tetragonal Ir-Ni compound Ir5Ni (space group P4/mmm); PBEsol+DMFT; max. long-lived d moment (PM state): 0.131 μB; largest instantaneous d-shell magnetic moment: 1.065 μB; ratio of the quasiparticle effective mass to the band mass: 1.108
Mg4Cd2TeSe5 (space group P1); PBEsol; B0: 46 GPa
tetragonal La2Zn2AsSbO2 (space group P4mm), (001) in-plane biaxial strain of +1.6%; HSE06; calculated lowest direct bandgap: 0.789 eV; strain energy: 4.905 meV per atom; direction-averaged in-plane stress σip (positive for tension): 2.355 GPa
BSi2As (space group I-42d); SOGGA; mean atomic volume: 16.0 Å^3/atom
rhombohedral Ca-Pt-Sn compound Ca2Pt3Sn (space group R-3m); MS2; density of states within about 0.2 eV of the Fermi energy: 0.452 states/eV per atom
tetragonal W-Rh-Co compound W2RhCo (space group I4/mmm); PBEsol; lowest optical-branch frequency at the BZ center (negative for an imaginary mode): 139.5 cm⁻¹; phonon-limited in-plane resistivity ρab at room temperature: 7.465 μΩ-cm; phonon-limited electrical resistivity ρc at room temperature: 7.856 μΩ-cm; e-ph coupling constant: 0.306; electronic mean free path at room temperature: 11.62 nm
ZnGePAs (space group Cc); GLLB-SC; electron effective mass: 0.07 mₑ
tetragonal Ba2V2Se2OF2 (space group I4/mmm); GAM (remark: not the ground state); mean atomic volume: 20.3 Å^3/atom
rhombohedral Sn5S2Se2Te (space group R3m), (10-10) in-plane biaxial strain of -1.2%; PET-OMat-S (machine-learned potential); lowest optical-branch frequency at the BZ center (negative for an imaginary mode): 36.19 cm⁻¹
Rh2PtIn (space group P4/mmm); N12 (remark: without LO-TO splitting); top zone-centre optical mode: 213 cm⁻¹
tetragonal ZrTaTi2Ge2 (zirconium tantalum titanium germanide) (space group P4mm); RPA@r2SCAN; E_form: -0.61 eV atom⁻¹
triclinic CdGaAlSTe3 (space group P1); PBEsol; εs: 11.4
orthorhombic In2O3 (diindium trioxide) (space group Pbcn), uniaxial strain ε = +1.5% along [010]; PBEsol (remark: without LO-TO splitting); top zone-centre optical mode: 594 cm⁻¹; vs experiment: unstrained In2O3 (cubic bixbyite, Ia-3): highest zone-centre phonon 628 cm⁻¹ (powder, 300 K, Raman scattering)
monoclinic RbHS (rubidium bisulfide) (space group P21/m), (010) in-plane biaxial strain of +1.5%; r2SCAN; lowest optical-branch frequency at the BZ center (negative for an imaginary mode): 36.01 cm⁻¹; orientationally averaged electronic relative permittivity εr,∞: 2.623; isotropically averaged refractive index n(λ → ∞): 1.620
rhombohedral Hg3CdSe2Te2 (space group R3m); PET-MAD-S 1.6 (machine-learned potential); E_form: -0.34 eV atom⁻¹
hexagonal Ti6ZnTe2 (titanium zinc telluride) (space group P-62m); HSE06; E_form: -0.43 eV atom⁻¹
monoclinic Sc2Te2O6ClF (space group Pm); PBEsol; electron effective mass: 1.52 mₑ
tetragonal Nb-In compound NbIn2 (space group P4/mmm); HSEsol (remark: without LO-TO splitting); top zone-centre optical mode: 204 cm⁻¹
tetragonal Ga2At3 (space group I41/amd), (110) in-plane biaxial strain of -0.75%; HSE06 (remark: doubtful); density of states within about 0.2 eV of the Fermi energy: 0.107 states/eV per atom
trigonal In5AlAs2Sb4 (space group P3m1), (0001) in-plane biaxial strain of +2%; PBEsol; calculated energy gap: 0.00 eV
trigonal Sc3InGa2N6 (scandium indium gallium nitride) (space group P3m1); PET-OMAD-S (machine-learned potential); elastic stiffness coefficient c44: 98.82 GPa; VRH Poisson's ratio: 0.252; longitudinal sound velocity vl (polycrystalline): 7.636 km s⁻¹; polycrystalline transverse sound velocity: 4.397 km s⁻¹; θD from the mean sound velocity: 657.5 K
hexagonal W (wolfram) (space group P6/mmm); PBEsol; density of states within about 0.2 eV of the Fermi energy: 1.283 states/eV per atom; mean Fermi velocity ⟨vF⟩: 3.782 10⁵ m/s
monoclinic Pb2Sn3HgS6 (lead tin mercury sulfide) (space group Cm); HSE06; mean atomic volume: 26.1 Å^3/atom
tetragonal Pt-Cu-Zn compound PtCu6Zn (space group P4/mmm); r2SCAN; D_calc: 10.90 g cm⁻³; mean nearest-neighbour (NN) spacing: 2.560 Å; lattice parameter a: 5.172 Å; c: 3.654 Å; mean distance between the platinum site and the 12 closest atoms: 2.600 Å